Simulation summary

Calculations on CuEu2Pt3Si4 [P-4m2] with r²SCAN yield a resistivity × MFP, worst axis of 30.8 ×10⁻¹⁶ Ω m². Calculations on CsRbRu2S4 [Cm] with r2SCAN+rVV10 yield a spacing between the uppermost valence band and the next one of like spin of 0.00 eV. Calculations on C8H16Cl3N4S2Sb [P-1] with r2SCAN+rVV10 shifted to the HSE06 gap yield a refractive index for 589 nm light polarised at an angle of 48° to the b-axis of 1.85, a refractive index at 589 nm at 39° to the c axis of 1.93 and a principal refractive index at 589 nm (27° from a) of 1.95. With r²SCAN, we obtain for Am2O6Y [Immm] a reflectance trough wavelength of 550 nm and a reflectance at the dip of 11 %. With r²SCAN, we obtain for B4CuO10Y2 [P21/c] an effective mass of holes in the a direction of 27 mₑ and a m_h* along b of 34 mₑ. Calculations on Cs2KNaSe2 [Ibam] with HSE yield a computed bandgap energy of 3.08 eV. With r2SCAN+rVV10, we obtain for uranium monobismuthide [R-3m] a site-resolved magnetic moment (U) of 2.71 Bohr magnetons and a site-resolved magnetic moment (Bi) of -0.10 Bohr magnetons. Experimentally, UBi (Fm-3m) has an ordered moment of 3 μB (for U). With r²SCAN, we obtain for BaIr2Ga3 [Cmcm] a principal EFG component V_zz at the Ba site of -12.5 ×10²¹ V/m², a Ba quadrupolar asymmetry parameter η_Q of 0.69, a magnitude of the Ba quadrupole coupling constant of 71.5 MHz and a highest NQR transition frequency for Ba of 38.5 MHz. With r²SCAN, we obtain for In2IrSr [Cmcm] a volume-normalized absorption cross section of a small nanosphere in water (400–700 nm) of 20 μm²/μm³ and a volume-normalized absorption cross section of a small nanosphere in water (700–1350 nm) of 6.5 μm²/μm³. Calculations on Ba2RuPtP [P4/nmm] with r2SCAN+rVV10 yield a P 3p orbital occupancy per atom of 3.8 and a barycentre of the filled part of the P 3p band referenced to the Fermi energy of -4.30 eV. With r2SCAN+rVV10, we obtain for La5SiTe4 [I4/m] a first-neighbor distance r(La–Si) of 3.01 Å and a first-neighbor distance r(La–Te) of 3.22 Å. With r2SCAN+U, we obtain for AsCrLi4O6 [C2] a principal EFG component V_zz at the Cr site of 1.25 ×10²¹ V/m², a Cr quadrupolar asymmetry parameter η_Q of 0.20, a magnitude of the Cr quadrupole coupling constant of 4.55 MHz, a highest NQR transition frequency for Cr of 2.29 MHz, a principal EFG component V_zz at the As site of -1.23 ×10²¹ V/m² and an As quadrupolar asymmetry parameter η_Q of 0.55.